DFT results

B1 La1 Pt3 [P4mm] by r2SCAN meta-GGA → net spin moment 0.0 Bohr magnetons per atom
Ca1 Pt4 Zn2 [I4/mmm] by r2SCAN meta-GGA → net spin moment 0.0 Bohr magnetons per atom
Cs1 P2 Tc2 [I4/mmm] by DFT (PBE) → net spin moment 0.0 Bohr magnetons per atom
Gd1 Li1 O2 [P2$_1$/c] by r2SCAN meta-GGA → net spin moment 0.0 Bohr magnetons per atom
Si3 Ta4 W1 [I4/mcm] by r2SCAN meta-GGA → net spin moment 0.0 Bohr magnetons per atom
Br2 Sn1 Te1 Tl2 [P3m1] by r2SCAN meta-GGA → net spin moment 0.0 Bohr magnetons per atom
H6 K2 Sm1 Sr1 [P4/nmm] by DFT (PBE) (remark: 4f moments left out) → net spin moment 0.0 Bohr magnetons per atom
F3 Tl1 Zn1 [Pm$\bar{3}$m] by DFT (PBEsol) → net spin moment 0.0 Bohr magnetons per atom
Br4 Na1 Pd1 [P2$_1$/c] by r2SCAN+rVV10 → net spin moment 0.0 Bohr magnetons per atom
Cl2 La2 O4 Th1 [I4/mmm] by r2SCAN meta-GGA → net spin moment 0.0 Bohr magnetons per atom
Li2Mn2GaTe5 [P21] by r2SCAN meta-GGA → net spin moment 0.9 Bohr magnetons per atom
Mo1 Ta1 Ti1 [I4mm] by r2SCAN meta-GGA → net spin moment 0.0 Bohr magnetons per atom
Mg2MoO4 [Cmmm] by r2SCAN+U → net spin moment 0.0 Bohr magnetons per atom
F1 Hf1 La1 N2 [I4/mcm] by HSE06 hybrid DFT → net spin moment 0.0 Bohr magnetons per atom
As1 Cd1 K1 [P6$_3$/mmc] by r2SCAN+rVV10 → net spin moment 0.0 Bohr magnetons per atom
CaSn2F6 [Pnnm] by DFT (PBE) → net spin moment 0.0 Bohr magnetons per atom
TlInP2Se6 [R-3] by r2SCAN+rVV10 → net spin moment 0.0 Bohr magnetons per atom
Al1 Cs1 Se5 Zn3 [P222$_1$] by r2SCAN+rVV10 → net spin moment 0.0 Bohr magnetons per atom
LiTbO2 [P1] by r2SCAN meta-GGA (remark: 4f moments left out) → net spin moment 0.0 Bohr magnetons per atom
Fe1 S2 Tl1 [I$\bar{4}$m2] by r2SCAN meta-GGA → net spin moment 0.0 Bohr magnetons per atom
MnRhP [P4/nmm] by r2SCAN+rVV10 → net spin moment 1.1 Bohr magnetons per atom [expt.: MnRhP (P-62m): saturation moment per atom 1.067 μB (single crystal, 2 K, SQUID magnetometry)]
Ag3 Bi2 Na1 O6 [C2/c] by r2SCAN meta-GGA → net spin moment 0.0 Bohr magnetons per atom
O6 Pd1 Ra2 Te1 [Fm$\bar{3}$m] by r2SCAN meta-GGA → net spin moment 0.0 Bohr magnetons per atom
Au1 Ca1 Sb1 [F$\bar{4}$3m] by DFT (PBE) → net spin moment 0.0 Bohr magnetons per atom
Fe1 Li4 O5 [I4/m] by r2SCAN+U → net spin moment 0.5 Bohr magnetons per atom
Cr1 O5 S1 [P$\bar{1}$] by r2SCAN+rVV10 (remark: the magnetic order is undecided) → net spin moment 0.3 Bohr magnetons per atom
Ca1 Co10 Y1 [P6/mmm] by r2SCAN meta-GGA → net spin moment 1.4 Bohr magnetons per atom
Ti2Br [R-3m] by HSE06+D3 → net spin moment 0.4 Bohr magnetons per atom
Fe3 O8 P2 [Pbca] by r2SCAN+U → net spin moment 0.0 Bohr magnetons per atom
NaTaO3 [Cmcm] by r2SCAN+rVV10 → net spin moment 0.0 Bohr magnetons per atom
Ni3 O8 V2 [P2$_1$/c] by r2SCAN meta-GGA → net spin moment 0.0 Bohr magnetons per atom
Ni1 Pa1 Si1 [P$\bar{6}$m2] by r2SCAN meta-GGA → net spin moment 0.2 Bohr magnetons per atom